Computed values

4H-Ge (space group No. 194), uniaxial [11-20] strain of -2.4%, laterally clamped | Tersoff (force field) | ΔE vs. the undeformed cell 6.519 meV per atom | uniaxial stress (tension positive) -3.884 GPa
Y6BiO12 (space group No. 148), -3% (11-20) biaxial strain | MACE-MPA-0 (machine-learned potential) (remark: without LO-TO splitting) | highest Γ-point phonon frequency 635 cm⁻¹
Mg2NbPd3 (space group P4/mmm), -1% biaxial strain in the (100) plane | r2SCAN+rVV10 | density of states within about 0.2 eV of the Fermi energy 0.376 states/eV per atom
Rh10SnPb (space group C2/m), +2% uniaxial strain along [100], other dimensions held | PBEsol (remark: without LO-TO splitting) | highest Γ-point phonon frequency 219 cm⁻¹
Fr2AsOCl4F (space group I4mm), -2.4% uniaxial strain along [001], other dimensions held | PET-MAD-S 1.6 (machine-learned potential) (remark: without LO-TO splitting) | highest Γ-point phonon frequency 826 cm⁻¹
AgCuAl2 (space group No. 119) | HSE06 | density of states within about 0.2 eV of the Fermi energy 0.309 states/eV per atom | Fermi-surface average of vF 10.25 10⁵ m/s
SrLuAgSe3 (space group No. 63) | PBEsol | transverse elastic wave velocity in the polycrystal 1.749 km/s | elastic-constant Debye temperature TD 202.1 K
BaAu5Zn (space group No. 119) | r2SCAN | ΔHf -0.41 eV/atom
half-Heusler HfIrSb (space group No. 216) | HSE06 (remark: without LO-TO splitting) | highest Γ-point phonon frequency 182 cm⁻¹
B4N3As (space group No. 156), (0001)-plane biaxial strain: +2.4%, cell clamped out of plane | GFN1-xTB (tight binding) | ΔE vs. the undeformed cell 18.19 meV per atom | ⟨σ∥⟩ (tension positive) 14.99 GPa
HfMoZn4 (space group F-43m) | rMS-RPBEl | density of states within about 0.2 eV of the Fermi energy 0.488 states/eV per atom
Ti2Rh (space group I4/mmm) | rev-vdW-DF2 (remark: without LO-TO splitting) | highest Γ-point phonon frequency 338 cm⁻¹
Y2Sc2AlN5 (space group No. 160) | HSE06 | theoretical bandgap 1.09 eV
RbLiWO4 (space group No. 82) | PET-OMat-S (machine-learned potential) | Hill-averaged shear modulus GH 12.45 GPa | Hill-averaged Young's modulus 30.67 GPa | elastic constant C11 45.86 GPa | elastic constant C12 10.71 GPa | elastic constant C13 11.29 GPa | elastic constant C33 22.22 GPa
WMoGeSi3 (space group P4/mmm) | HSE06 | density of states within about 0.4 eV of the Fermi energy 0.063 states/eV per atom
K2CsI2Br (space group No. 71) | HSE12 | theoretical bandgap 5.04 eV
ZrNbSi2 (space group No. 11) | PET-OMat-S (machine-learned potential) | cell volume per atom 16.6 A^3/atom
ZrSSe (space group No. 11), +1.5% (100) biaxial strain | optPBE-vdW | ΔE vs. the undeformed cell 4.414 meV per atom | ⟨σ∥⟩ (tension positive) 1.893 GPa
K2LiInCl6 (space group No. 164) | HSE06 | theoretical bandgap 4.88 eV
Al3P2As (space group No. 21) | r2SCAN | theoretical bandgap 1.68 eV
MgLaCu2Al (space group No. 119) | vdW-DF3-opt2 | cell volume per atom 19.5 A^3/atom
CdLa3O (space group Pm-3m), -1% uniaxial strain along [110] | PBEsol (remark: doubtful) | density of states within about 0.2 eV of the Fermi energy 0.662 states/eV per atom
Nb2TiAu2 (space group No. 139) | MACE-MPA-0 (machine-learned potential) | ΔHf -0.14 eV/atom
V3Rh (space group Pm-3n) | PBEsol | cell volume per atom 13.1 A^3/atom; vs expt.: volume 13.54 Å³/atom (diffraction)
W2Nb2S4TeSe3 (space group No. 6) | OFR2 (remark: doubtful: it includes the strain energy of another functional's geometry) | mixing enthalpy with respect to R3m WNbS2Se2 and R3m WNbS2Te2 0.487 meV per atom
Ag2HgSnS4 (space group No. 121) | LDA | cell volume per atom 23.3 A^3/atom
LaCO (space group No. 12) | r2SCAN | lattice parameter a 7.087 angstrom | b-axis length 4.003 angstrom | unit-cell edge length c 7.351 angstrom | density 5.341 g cm⁻³ | nearest-neighbor distance averaged over all atoms 2.018 angstrom | average bond length from O to its 4 closest atoms 2.418 angstrom
Ga2AlBSb4 (space group No. 156), +2% (0001) biaxial strain | r2SCAN+SOC | cell volume per atom 27.2 A^3/atom
InGaAl3P5 (space group No. 44), -0.5% (001) biaxial strain | MACE-MPA-0+D3(BJ) (machine-learned potential) | ΔE vs. the undeformed cell 0.359 meV per atom | ⟨σ∥⟩ (tension positive) -0.538 GPa
CsK2At3 (space group No. 164) | HSE06 | lattice parameter a 5.323 angstrom | unit-cell edge length c 13.13 angstrom | density 4.335 g cm⁻³ | nearest-neighbor distance averaged over all atoms 3.734 angstrom | average bond length from K to its 6 closest atoms 3.694 angstrom
ScAl4Sb5 (space group No. 82) | HLE17 | theoretical minimum vertical band gap 1.773 eV
LiTlC (space group No. 216) | TM | theoretical bandgap 0.00 eV